We ran PBEsol on W3Zr2Si4 (C2/m, monoclinic) and found that its formation energy is -0.11 eV per atom.

We ran PBEsol on GeSi3O8 (C2, monoclinic) (-0.8% biaxial strain in the (001) plane) and found that its lattice constant a is 7.058 Å, its lattice constant b is 7.053 Å, its lattice constant c is 7.003 Å, its density is 2.714 g/cm³, its mean distance to the nearest neighbour is 1.634 Å and its shortest distance from Ge to its first shell of neighbours is 1.741 Å.

Measurements on Hg3SO6 (P31) find a volume of 14.37 Å³/atom (diffraction). When Hg3SO6 (P3121) is calculated with PET-OMat-S+D3(BJ) (machine-learned potential), the volume is 15.1 Å³ per atom.

When CdZnSSe (R3m) is calculated with MACE-MPA-0+D3(BJ) (machine-learned potential), the volume is 24.0 Å³ per atom.

When NaKNiF4 (I4mm, tetragonal) (+1.2% biaxial strain in the (001) plane) is calculated with PBE+U, the largest spin moment on one atom is 1.849 μB.

When Cu2NiSn (Fm-3m) is measured, the volume is 13.26 Å³/atom (diffraction). When Cu2NiSn (Cmcm, orthorhombic) is calculated with LDA, the volume is 12.9 Å³ per atom.

When Ca4Cl5F3 (P-43m, cubic) is calculated with LDA (remark: doubtful: it includes the strain energy of another functional's geometry), the formation energy is -3.11 eV per atom.

We ran LDA on MnFe2 (Cmmm) (+0.5% biaxial strain in the (001) plane) and found that its density of states within about 0.2 eV of the Fermi level is 1.341 states/eV per atom, its spin polarisation near the Fermi level is 46.18 % and its largest spin moment on one atom is 2.178 μB.